First-principles data

Ge1 S1 Se1 [#156], sheet, 1-layer; PBE+D3(BJ) (remark: doubtful); valence band maximum below the vacuum level: 5.95 eV
ordered PbSe$_{0.75}$Te$_{0.25}$ [#166], neutral point defect V$_{Se}$ (site 2 of 2), supercell size: 32 atoms; PBEsol (remark: doubtful); net spin magnetic moment per cell: 0.208 μ_B; maximum site-projected spin moment: 0.013 μ_B
B2 YRh(1 1 0) surface, 4.8 Å thick film; PBE; DOS near E$_F$ (about ±0.2 eV): 0.570 states/eV per atom
Nb1 P1(1 1 0) surface [#109], 5.8 Å thick film; PET-MAD-S 1.6 (machine-learned potential); surface energy σ: 2.19 J/m^2
Au1 Pd1 Sn2, (10-10) film, ≈15-Å-thick layer; r2SCAN; calculated band-gap energy: 0.00 eV
MnZn [Pm-3m], Ga substituting for Zn, 12.5% Ga; PBEsol; DOS near E$_F$ (about ±0.4 eV): 0.616 states/eV per atom; spin polarization near the Fermi level: -43.21 %; net spin magnetic moment per cell: 21.61 μ_B; maximum site-projected spin moment: 2.668 μ_B
ordered LuTa$_{0.5}$Nb$_{0.5}$O$_4$ [#3], point defect Br$_{O}$ (site 1 of 4), 1 of 16 replaced; r2SCAN; unit-cell parameter a: 5.031 Å; b lattice parameter: 5.905 Å; c: 5.400 Å; mean distance between the dopant and the closest atom: 2.566 Å; relative change in volume per atom: 12.62 %
Hg2 S2 Se1 Zn1 [#156]; MACE-MPA-0 (machine-learned potential); mean atomic volume: 26.0 Å³/atom
Co3 Mo3 Si2 Sn2 [#6]; PBEsol; ΔE$_f$: -0.12 eV atom⁻¹
CdZn5S6 [R3m]; PBEsol; unit-cell parameter a: 3.833 Å; c: 56.84 Å
Mg1 O1(0 0 1) surface, 12.6 Å thick film; PBE+D2; valence band maximum below the vacuum level: 5.23 eV [measured: Mg1 O1 (Fm-3m): ionisation energy = 6.7 eV (MIES)]
MgCdSe2 [Pmn21], (100) surface, 8.5 Å film; PBEsol; conduction band minimum below the vacuum level: 4.04 eV
ordered Sn$_{0.25}$Ge$_{0.25}$Si$_{0.5}$O$_2$ [#35], neutral point defect V$_{O}$ (next to 1 Ge, 1 O, 1 Si and 1 Sn), supercell size: 24 atoms; HSE06@PBE; calculated max. energy gap near E$_F$: 3.575 eV; calculated gap between the highest occupied and lowest unoccupied levels: 3.575 eV
O7 Sc2 Si1 Ti1(0 1 0) surface [#8], 4.3 Å thick film; PBE; conduction band minimum below the vacuum level: 2.00 eV
As1 Cu2 [#129]; PET-MAD-S 1.6 (machine-learned potential); mean atomic volume: 13.9 Å³/atom [measured: volume = 14.21 Å³/atom (diffraction)]
Ag1 Cu3 Mg2 [#166]; WC; mean atomic volume: 15.2 Å³/atom
RuVO4 [Cmmm], (010) surface, 9.9 Å film; r2SCAN; vacuum work function: 6.27 eV
β-tin Si(1 1 0) surface, 6.8 Å thick film; PBE; vacuum work function: 4.89 eV [measured: Si (Fd-3m): work function = 4.7 eV (single crystal, (110) face, clean reconstructed surface)]
Na2SO4 [Cmcm]; PBEsol; unit-cell parameter a: 5.619 Å; b lattice parameter: 8.941 Å; c: 6.951 Å [measured: a = 5.627, b = 8.966, c = 6.974 Å (diffraction, on the paper's own axes)]
monoclinic NaOH; r2SCAN; calculated band-gap energy: 3.70 eV
WSSe [R3m], sheet, 1 layer; RPBE (remark: doubtful); valence band maximum below the vacuum level: 4.92 eV
O4 Ta1 V1 [#51]; PBEsol; DOS near E$_F$ (about ±0.4 eV): 0.301 states/eV per atom; spin polarization near the Fermi level: 76.47 %; maximum site-projected spin moment: 1.639 μ_B
WGeSi [I4mm]; PBE; DOS near E$_F$ (about ±0.2 eV): 0.177 states/eV per atom; average electron speed at the Fermi level: 4.777 10⁵ m/s
ScIn2Al3N6 [P31m]; BLYP (remark: doubtful: it includes the strain energy of another functional's geometry); mixing enthalpy with respect to P3m1 InAlN$_2$ and P3m1 ScAlN$_2$: -2.762 meV per atom
chalcopyrite CuInS2 [I-42d], (110) surface, 3.9 Å film; PBEsol; mean nearest-neighbor separation: 2.287 Å; film thickness t from the outermost nuclear positions: 2.496 Å; minimum interatomic distance: 2.195 Å
fcc Sc, point defect Zn$_{Sc}$, 1 of 27 replaced; PBEsol; unit-cell parameter a: 4.525 Å; ⟨d$_{NN}$⟩ (dopant site, 12-fold coordination): 3.165 Å; relative change in volume per atom: -1.799 %
Al1 Ga1 O3 [#161], point defect Hg$_{Ga}$, 1 of 8 replaced; PBE+D3 (remark: doubtful: it includes the strain energy of another functional's geometry); ΔE$_{sub}$: 5.46 eV
Hf2 S8 Sn1 Ti1 [#6], sheet, 1-layer; PBE+D3(BJ); mean nearest-neighbor separation: 2.496 Å; z$_{max}$ − z$_{min}$ of the atomic positions: 3.111 Å; unit-cell parameter a: 3.575 Å; b lattice parameter: 12.45 Å
Al5 In1 O12 W1 [#1]; MACE-MPA-0 (machine-learned potential); Voigt–Reuss–Hill shear modulus: 80.16 GPa; modulus of elasticity (Hill average): 210.1 GPa; ω$_{max}$(Γ) of the simulation cell: 840.6 cm⁻¹; mixing enthalpy with respect to R-3 In$_6$WO$_{12}$ and R-3 Al$_6$WO$_{12}$: 31.14 meV per atom; Voigt-Reuss-Hill Poisson ratio ν$_{VRH}$: 0.310; longitudinal acoustic velocity (polycrystalline average): 7.293 km/s
Al1 Ga1 N6 Sc4 [#8]; PBE0; calculated band-gap energy: 2.73 eV
Co2 Pd1 Pt1 Si4 [#6]; PBEsol; DOS near E$_F$ (about ±0.4 eV): 0.274 states/eV per atom
Al1 In1 O3(1 0 0) surface [#12], 6.4 Å thick film; PBE; mean nearest-neighbor separation: 1.868 Å; film thickness t from the outermost nuclear positions: 4.212 Å; minimum interatomic distance: 1.790 Å